Simulation summary

r2SCAN+D3(BJ) run on tetragonal copper bismuth oxide (Bi2CuO4) (#139) finished: calculated energy gap = 0.0 eV; vs expt.: Bi2CuO4 (P4/ncc): band gap 1.48 eV
HSE06@PBE run on rhombohedral ordered AlAs0.5Sb0.5 (#160), (10-10)-plane biaxial strain: +2.4%, cell clamped out of plane finished: calculated energy gap = 0.7 eV
LDA run on monoclinic Al5BP6 (#8) finished: calculated energy gap = 1.1 eV
PBE run on rhombohedral CdPtAs2 (#160) finished: calculated energy gap = 0.0 eV
GLLB-SC run on trigonal ordered Si0.5Ge0.5 (#156), at a pressure of 4 GPa finished: calculated energy gap = 0.7 eV; vs expt.: Si0.5Ge0.5 (alloy, amorphous): optical gap 1.45 eV (film, hydrogenated a-Si,Ge:H, about 50 at.% Ge, glow discharge, Tauc plot)
PBE run on rhombohedral HfNbCN (#160), at a pressure of 5 GPa finished: calculated energy gap = 0.0 eV
RPBE run on In2O3 (P3121), +0.5% biaxial strain in the (11-20) plane finished: calculated energy gap = 0.4 eV; vs expt.: unstrained In2O3 (Ia-3): band gap 2.6 eV (298 K, indirect)
PBEsol run on CsNaF2 (P4/mmm) finished: calculated energy gap = 3.9 eV
PBE+D3(BJ) run on trigonal ordered AlTe0.5Se0.25S0.25 (#156) finished: calculated energy gap = 0.9 eV
PBEsol run on FePd (P63/mmc), +3.6% shear strain between [1-100] and [0001] finished: calculated energy gap = 0.0 eV
PBEsol run on rhombohedral Mg4AlSb (#166) finished: calculated energy gap = 0.0 eV
PBE+D3(BJ) run on trigonal Hf3Ta2S6Se4 (#156), +2.4% isotropic strain within the (0001) plane finished: calculated energy gap = 0.0 eV
PBEsol run on CaCdHg6S8 (P-42m) finished: calculated energy gap = 0.4 eV
HSEsol run on trigonal Sn2SeCTe5 (#156) (remark: doubtful: the step to a band edge, which was taken from another method's bands, may not hold here) finished: calculated energy gap = 0.0 eV
GW (G0W0@PBE) run on MgCdSSe (Pmm2), -1% biaxial strain in the (001) plane finished: calculated energy gap = 2.8 eV
GW (G0W0@PBE) run on tetragonal magnesium chloride (MgCl2) (#136) finished: calculated energy gap = 7.2 eV; vs expt.: MgCl2 (R-3m): band gap 9.2 eV
r2SCAN+SOC run on orthorhombic IrSn4 (#68), -0.75% isotropic strain within the (001) plane finished: calculated energy gap = 0.0 eV; vs expt.: unstrained IrSn4 (I41/acd): band gap 0 eV (a metal, no gap)
PBEsol run on BaPbFeBiO6 (F-43m) finished: calculated energy gap = 0.0 eV
PBEsol run on rhombohedral NaCrSe2 (#166) finished: calculated energy gap = 0.7 eV
GFN1-xTB (tight binding) run on trigonal ordered W0.75Mo0.25S1.75Se0.25 (#156) (remark: doubtful: it relaxed to a cell whose proportions differ from the given one's by over 8%) finished: calculated energy gap = 1.1 eV
PBEsol+D3 run on CsCl-type cesium bromide (#221), at a pressure of 3 GPa finished: calculated energy gap = 4.7 eV; vs expt.: CsBr (Pm-3m) at ambient pressure: band gap 7.3 eV
HSE06@PBE run on rhombohedral GaAlO3 (#161), -3% [0001] uniaxial strain finished: calculated energy gap = 5.3 eV; vs expt.: GaAlO3 (alloy, R-3c): band gap 6.45 eV (film, XPS energy-loss onset)
GW (G0W0@PBE) run on BN (P-6m2), +4.5% biaxial strain in the (0001) plane finished: calculated energy gap = 5.6 eV; vs expt.: unstrained BN (P-6m2): optical gap 6.04 eV (deep-UV cryogenic micro-photoluminescence of the exciton)
HSE06@PBE run on molybdenum disulfide (MoS2), free-standing 2D crystal, ε_biax = -2.4% in plane finished: calculated energy gap = 2.3 eV
vdW-DF2 run on monoclinic Pt3IrSi4 (#8), -0.5% [001] uniaxial strain finished: calculated energy gap = 0.0 eV
PBE run on orthorhombic lead zirconate (PbZrO3) (#38) finished: calculated energy gap = 2.7 eV
HSE06@PBE run on trigonal CaH12O6Br2 (#150), -0.5% [0001] uniaxial strain finished: calculated energy gap = 5.5 eV
revPBE run on alpha-cesium chloride (#221), +1.5% isotropic strain within the (111) plane finished: calculated energy gap = 5.5 eV; vs expt.: unstrained CsCl (Pm-3m): band gap 8.3 eV
rev-vdW-DF2 run on trigonal H2PtO2 (#164), constrained to the H2NiO2 lattice finished: calculated energy gap = 0.0 eV
PBEsol run on tetragonal PrScAgZn (#99) finished: calculated energy gap = 0.0 eV
PBEsol run on tetragonal Cs2CdPbBr6 (#123) finished: calculated energy gap = 0.6 eV
PBEsol run on tetragonal In2AlSb3 (#119) finished: calculated energy gap = 0.2 eV